Calculated properties

Mn2ZnAs2 in #164 by r²SCAN+D3 (remark: D3 may have made this false) → spin moment of Mn 3.96 μB
α-Mn2O3 in #61 by r²SCAN+D4 → lattice constant a 9.412 Å, lattice constant b 9.437 Å, lattice constant c 9.307 Å [experimental value: a = 9.408, b = 9.449, c = 9.374 Å (2 K, neutron powder diffraction, on the paper's own axes)]
Ba2GdInTe5 in #36 by HSEsol → net magnetic moment 0.8 μB per atom
B2 ScPt in #221 by GGA-PBE → formation energy -1.2 eV per atom [experimental value: formation enthalpy -209.6 kJ/mol]
SrCu2O2 in I41/amd by r²SCANh → calculated band gap 2.9 eV [experimental value: band gap 3.3 eV (tetragonal, direct)]
C15 ZrMo2 by optB88-vdW → bulk modulus 193 GPa [experimental value: bulk modulus 200.4 GPa (C15, sample with 5% Mo second phase, 0.7% porosity, ultrasonic velocities)]
fcc Ca by r²SCAN+D4 → net magnetic moment 0.0 μB per atom
Rb2CuCl4 in #64 by PBE, Reuss's bound, as under hydrostatic pressure → bulk modulus 13 GPa
CsCl-type TlBr in #221, based on the r²SCAN-rVV10 crystal structure by r²SCAN with spin-orbit coupling, by independent particles and with the shift to HSE06's gap → electronic permittivity 6.01 [experimental value: electronic permittivity 5.4 (from n squared)]
Re2Al in #139 by r²SCAN → formation energy -0.3 eV per atom
kotoite-type Ni3(BO3)2 by HSE → calculated least direct gap 4.99 eV
ScSI in #59 by revTPSS → formation energy -1.7 eV per atom